{"formula": "Cu2HgGeSe2S2", "sg": "C2", "case": "interstitial P", "xc": "the study of a defect (r2SCAN, against HSE06's band edges)", "defect formation enthalpy at mid-gap EF under the growth conditions most favourable to the defect [eV]": 2.03, "interstitial formation energy at mid-gap (elemental reference) [eV]": 1.76}
{"formula": "24R-SiC", "case": "substitutional nickel on the silicon site (Ni_Si)", "xc": "r2SCAN, against HSE06's band edges", "depth of the donor charge transition level from the CBM [eV]": 1.81, "acceptor ionization energy [eV]": 1.29, "distance of the deepest charge transition level from the closer band edge [eV]": 1.29, "defect emission peak energy [eV]": 1.04, "classical barrier for nonradiative carrier capture [eV]": 0.97}
{"formula": "zinc blende BePo", "xc": "DD-r2SCANH with spin-orbit coupling", "calculated bandgap [eV]": 1.64}
{"formula": "ZnGa₂GeN₄", "sg": "Pmn2₁", "xc": "DFT (r2SCAN)", "atomic volume [Å³/atom]": 11.4}
{"formula": "scheelite-type LuVO₄", "sg": "I4₁/a", "xc": "HSE06 with spin-orbit coupling where it matters, over all directions", "average electron effective mass [m₀]": 2.39}
{"formula": "PuTl₇", "sg": "Fm-3m", "xc": "DFT (r2SCAN)", "D_calc [g/cm3]": 12.10, "decomposition energy ΔEd (compound minus competing phases) [meV per atom]": 24, "cohesive energy of the solid [eV atom⁻¹]": 2.31, "Fermi-level density of states [per eV per atom]": 0.84}
{"formula": "Rb₂PdSe₂", "sg": "Immm", "xc": "hybrid DFT (HSE06)", "calculated bandgap [eV]": 1.83}
{"formula": "V3O5", "sg": "P2/c", "xc": "r2SCANh", "maximum on-site magnetic moment [μB]": 1.53, "μ_0M_s [T]": 0.71, "energy change from FM to the most stable non-FM ordering [meV per magnetic atom]": 4, "experimental value": "ordered moment 1.28 μB (for V, 1.5 K, neutron powder diffraction)"}
{"formula": "MgSiO₃", "sg": "Pbcn", "case": "lithium interstitial (Liᵢ)", "xc": "the study of a defect (r2SCAN, against HSE06's band edges)", "defect formation enthalpy at mid-gap EF under the growth conditions most favourable to the defect [eV]": 0.47, "interstitial formation energy at mid-gap (elemental reference) [eV]": -0.94}
{"formula": "BaInBi", "sg": "P3m1", "case": "(11-20) facet", "xc": "DFT (r2SCAN)", "molecular H₂O adsorption energy (DFT, r2SCAN) [eV]": -0.67}
{"formula": "Cu2CdSiSe4", "sg": "Pmn21", "xc": "r2SCAN+rVV10", "calculated bandgap [eV]": 0.81}
{"formula": "Mg₁₆Hf₇MoO₃₂", "sg": "C2/m", "case": "(001) facet", "xc": "DFT (r2SCAN)", "specific surface energy [J/m²]": 0.83}
{"formula": "low-temperature LaIr₂Si₂", "case": "(103) facet", "xc": "DFT-PBEsol", "specific surface energy [J/m²]": 1.71}
{"formula": "Sr₇Cu₁₆ZnO₂₄", "sg": "C2", "xc": "r2SCAN+U", "D_calc [g/cm3]": 5.55}
{"formula": "ZrAl₂Si", "sg": "I-4m2", "case": "(112) facet", "xc": "DFT (r2SCAN)", "specific surface energy [J/m²]": 1.36}
{"formula": "MnP-type NiSi", "sg": "Pnma", "case": "(012) facet, treated as non-magnetic", "xc": "DFT (r2SCAN)", "specific surface energy [J/m²]": 1.81}